DFT results

| Compound | Space group | Functional | Formation enthalpy [eV/atom] | experiment |
|---|---|---|---|---|
| Sc₂GeSb | R3̄m | DFT-r2SCAN | -0.9 | - |
| Ag₂ZrTeO₆ | R3̄ | DFT-HSE06 | -1.5 | - |
| Ag₂S₃ | Fdd2 | DFT-HSE06 | 0.0 | - |
| ScInS₃ | Cmc2₁ | r2SCANh | -1.5 | - |
| YZrF₇ | P2₁ | DFT-r2SCAN | -4.2 | - |
| HfNiGa | P-62m | DFT-r2SCAN | -0.7 | - |
| monoclinic Cu2SiS3 | Cc | DFT-r2SCAN | -0.6 | - |
| calcium ferrite-type strontium indate | - | DFT-r2SCAN | -2.2 | - |
| Hf₂NiSi₂ | C2/m | DFT-r2SCAN | -0.9 | - |
| UCo₅ | R3̄m | DFT-r2SCAN | 0.0 | - |
| Na₂Zn₂Si₂O₇ | C222₁ | DFT-r2SCAN | -2.4 | - |
| hexagonal Mn₅Si₃ | - | DFT-r2SCAN | -0.4 | formation enthalpy -48 kcal/mol (D88, 298 K) |
| Nb4Fe3 | P6/mmm | DFT-r2SCAN | 0.0 | - |
| RbBaMnO₄ | Pnma | r2SCAN+U | -2.2 | - |
| tetragonal copper cadmium germanium selenide | - | DFT-r2SCAN | -0.4 | - |
| MgCdSe2 | Pmn21 | r2SCAN+rVV10 | -1.1 | - |
| MgHf₂C | P6₃/mmc | DFT-r2SCAN | -0.5 | - |
| Mg₂SnSe₄ | Pnma | r2SCAN+rVV10 | -1.0 | - |
| CsNiO₂ | C2/m | DFT-r2SCAN | -1.3 | - |
| Cu₂CdGeTe₃S | Cm | DFT-HSE06 | -0.3 | - |
| Y₅Ge₃ | P6₃/mcm | DFT-r2SCAN | -0.9 | formation enthalpy -719 kJ/mol (give or take 0.052, at 298 K) |
| Fe₃Pt₄Ag | P4/mmm | DFT-r2SCAN | -0.3 | - |
| MgCoGa₂ | P2₁/c | DFT-PBEsol | -0.3 | - |
| BaSr₂O₃ | P3̄m1 | DFT-r2SCAN | -2.9 | - |